Computed values

## Mg2ScNi9 (space group R-3m), -1% biaxial strain in the (0001) plane
r2SCAN results
lattice constant a: 4.687 Å
lattice constant c: 23.52 Å
density: 6.922 g/cm³
mean distance to the nearest neighbour: 2.439 Å
shortest distance from Sc to its first shell of neighbours: 2.706 Å
longest distance from Sc to its first shell of neighbours: 3.359 Å

## Sr2Bi2O2Se3 (space group C2/m), at 2 GPa
HSE06 results
lattice constant a: 13.35 Å
lattice constant b: 4.051 Å
lattice constant c: 9.422 Å
density: 6.703 g/cm³
mean distance to the nearest neighbour: 2.431 Å
shortest distance from Sr to its first shell of neighbours: 2.453 Å

## CaAg2Si2 (space group I4/mmm)
r2SCAN results
lattice constant a: 4.250 Å
lattice constant c: 10.54 Å
density: 5.441 g/cm³
mean distance to the nearest neighbour: 2.594 Å
shortest distance from Ag to its first shell of neighbours: 2.599 Å
longest distance from Ag to its first shell of neighbours: 2.599 Å

## Na5CuN2 (space group I4/mmm), +1% uniaxial strain along [001]
r2SCAN results
lattice constant a: 6.701 Å
lattice constant c: 8.247 Å
density: 1.852 g/cm³
mean distance to the nearest neighbour: 2.168 Å
shortest distance from Na to its first shell of neighbours: 2.269 Å
longest distance from Na to its first shell of neighbours: 2.378 Å

## Cr2Ti3Hf2N7 (space group R3m)
r2SCAN results
lattice constant a: 3.061 Å
lattice constant c: 51.45 Å
density: 8.386 g/cm³
mean distance to the nearest neighbour: 2.134 Å

## Zr3O (space group P6322), at 20 GPa
r2SCAN results
lattice constant a: 5.439 Å
lattice constant c: 5.003 Å
density: 7.504 g/cm³
mean distance to the nearest neighbour: 2.198 Å
shortest distance from Zr to its first shell of neighbours: 2.198 Å
longest distance from Zr to its first shell of neighbours: 2.198 Å
expt.: Zr3O (P6322): a = 5.617, c = 5.185 Å (powder, doped, neutron diffraction)

## Ta2GaSe2 (space group R-3m), +1.5% biaxial strain in the (0001) plane
r²SCAN+D3(BJ) results
lattice constant a: 3.311 Å
lattice constant c: 31.24 Å
density: 9.905 g/cm³
mean distance to the nearest neighbour: 2.590 Å
shortest distance from Se to its first shell of neighbours: 2.547 Å
longest distance from Se to its first shell of neighbours: 2.547 Å

## Ni2MnGa (space group Fm-3m)
PBEsol results
lattice constant a: 5.713 Å
density: 8.620 g/cm³
mean distance to the nearest neighbour: 2.474 Å
expt.: a = 5.825 Å (L2_1, 298 K), density = 8.14 g/cm³ (L2_1, powder, 295 K, X-ray density from cell with a = 5.825 A, X-ray diffraction)

## FeCuSi (space group Cmcm), at 16 GPa
PBEsol results
lattice constant a: 3.845 Å
lattice constant b: 6.658 Å
lattice constant c: 4.850 Å
density: 7.889 g/cm³
mean distance to the nearest neighbour: 2.287 Å
shortest distance from Fe to its first shell of neighbours: 2.425 Å

## La3Ni2Sn7 (space group Cmmm), -2.4% uniaxial strain along [010]
r2SCAN results
lattice constant a: 4.649 Å
lattice constant b: 27.11 Å
lattice constant c: 4.665 Å
density: 7.710 g/cm³
mean distance to the nearest neighbour: 2.790 Å
shortest distance from La to its first shell of neighbours: 3.293 Å

## CoWP2 (space group P63/mmc)
r2SCAN results
lattice constant a: 3.291 Å
lattice constant c: 11.15 Å
density: 9.680 g/cm³
mean distance to the nearest neighbour: 2.307 Å

## CB4Cl6O (space group R3m)
HSE06+D3 results
lattice constant a: 11.22 Å
lattice constant c: 7.609 Å
density: 1.705 g/cm³
mean distance to the nearest neighbour: 1.613 Å
expt.: a = 11.15, c = 7.586 Å (292 K, diffraction)